Simulation summary

Q: What does r²SCAN+rVV10 give for KCrCl2 [C2/m]?
A: The largest atomic magnetic moment is 3.77 μ_B, the saturation magnetic polarisation J$_{s}$ is 0.00 T and the lowest energy among non-FM spin configurations, referenced to FM is -83 meV per magnetic atom.

Task: estimate the r2SCAN meta-GGA result for rhombohedral Sn$_{2}$Ru$_{3}$S$_{2}$ [R$\bar{3}$m] (remark: the magnetic order is undecided).
Answer: largest atomic magnetic moment 0.43 μ_B, saturation magnetic polarisation J$_{s}$ 0.00 T, Fermi-level spin polarization magnitude 0.0 % and lowest energy among non-FM spin configurations, referenced to FM -0.9 meV per magnetic atom

Q: What does r2SCAN meta-GGA give for tetragonal Mn$_{3}$Ge [I4/mmm]?
A: The largest atomic magnetic moment is 3.60 μ_B, the saturation magnetic polarisation J$_{s}$ is 0.27 T, the Fermi-level spin polarization magnitude is 57 % and the lowest energy among non-FM spin configurations, referenced to FM is -153 meV per magnetic atom.
Measurements on it find an ordered moment of 3.4 μB (D0_22, for Mn, 298 K, composition Mn3.4Ge, site I) and a saturation magnetisation of 0.09 T (D0_22, 298 K).

Q: What does r2SCAN meta-GGA give for SrGdRu4P4 [P4/mmm]?
A: The largest atomic magnetic moment is 7.06 μ_B, the saturation magnetic polarisation J$_{s}$ is 0.00 T, the Fermi-level spin polarization magnitude is 0.0 % and the lowest energy among non-FM spin configurations, referenced to FM is -1 meV per magnetic atom.

Q: What does r2SCAN meta-GGA give for rhombohedral ordered MnCo$_{2}$Sn$_{0.5}$Ge$_{0.5}$ [R$\bar{3}$m]?
A: The largest atomic magnetic moment is 3.25 μ_B, the saturation magnetic polarisation J$_{s}$ is 1.20 T, the Fermi-level spin polarization magnitude is 59 % and the lowest energy among non-FM spin configurations, referenced to FM is 47 meV per magnetic atom.

Q: What does r²SCAN+U give for Na5Cu2Ni3O10 [P-1] (remark: the magnetic order is undecided)?
A: The largest atomic magnetic moment is 1.00 μ_B, the saturation magnetic polarisation J$_{s}$ is 0.00 T and the lowest energy among non-FM spin configurations, referenced to FM is -1 meV per magnetic atom.

Q: What does r²SCAN+U give for SrCa3MnO5 [R3m]?
A: The largest atomic magnetic moment is 4.35 μ_B, the saturation magnetic polarisation J$_{s}$ is 0.00 T and the lowest energy among non-FM spin configurations, referenced to FM is -1 meV per magnetic atom.

Task: estimate the r2SCAN meta-GGA result for BaV3S6 [P-31m] (remark: the magnetic order is undecided).
Answer: largest atomic magnetic moment 1.60 μ_B, saturation magnetic polarisation J$_{s}$ 0.25 T, Fermi-level spin polarization magnitude 100 % and lowest energy among non-FM spin configurations, referenced to FM 1 meV per magnetic atom

Task: estimate the r2SCAN meta-GGA result for orthorhombic Fe$_{3}$Cs$_{2}$As$_{4}$ [Ibam].
Answer: largest atomic magnetic moment 2.80 μ_B, saturation magnetic polarisation J$_{s}$ 0.00 T and lowest energy among non-FM spin configurations, referenced to FM -270 meV per magnetic atom

Task: estimate the r²SCAN+U result for monoclinic TcVCd$_{2}$O$_{6}$ [P2$_{1}$/c].
Answer: largest atomic magnetic moment 1.60 μ_B, saturation magnetic polarisation J$_{s}$ 0.00 T and lowest energy among non-FM spin configurations, referenced to FM -31 meV per magnetic atom

Q: What does r²SCAN+U give for orthorhombic Pd$_{2}$MnF$_{6}$ [Cmmm]?
A: The largest atomic magnetic moment is 4.22 μ_B, the saturation magnetic polarisation J$_{s}$ is 0.00 T and the lowest energy among non-FM spin configurations, referenced to FM is -76 meV per magnetic atom.

Q: What does r²SCAN+U give for CoMn2F6 [C2/c]?
A: The largest atomic magnetic moment is 4.23 μ_B, the saturation magnetic polarisation J$_{s}$ is 0.00 T and the lowest energy among non-FM spin configurations, referenced to FM is -14 meV per magnetic atom.

Q: What does r²SCAN+rVV10 give for Fe(IO3)3 [P63]?
A: The largest atomic magnetic moment is 3.92 μ_B, the saturation magnetic polarisation J$_{s}$ is 0.00 T and the lowest energy among non-FM spin configurations, referenced to FM is -11 meV per magnetic atom.
When it is measured, the ordered moment is 4.08 μB (for Fe, 1.6 K, neutron powder diffraction).

Task: estimate the r²SCAN+U result for triclinic Ta$_{4}$Be$_{3}$CeO$_{12}$ [P$\bar{1}$] (remark: the magnetic order is undecided).
Answer: largest atomic magnetic moment 1.05 μ_B, saturation magnetic polarisation J$_{s}$ 0.00 T, Fermi-level spin polarization magnitude 0.0 % and lowest energy among non-FM spin configurations, referenced to FM -2.5 meV per magnetic atom

Q: What does r²SCAN+U+rVV10 give for Cs3Mn2Cl9 [Cm]?
A: The largest atomic magnetic moment is 3.73 μ_B, the saturation magnetic polarisation J$_{s}$ is 0.00 T and the lowest energy among non-FM spin configurations, referenced to FM is -2 meV per magnetic atom.

Q: What does r2SCAN meta-GGA give for hexagonal Fe$_{6}$MgGe$_{6}$ [P6/mmm]?
A: The largest atomic magnetic moment is 2.49 μ_B, the saturation magnetic polarisation J$_{s}$ is 0.00 T, the Fermi-level spin polarization magnitude is 0.0 % and the lowest energy among non-FM spin configurations, referenced to FM is -32 meV per magnetic atom.
Experimentally, it has an ordered moment of 1.59 μB (for Fe, powder neutron diffraction).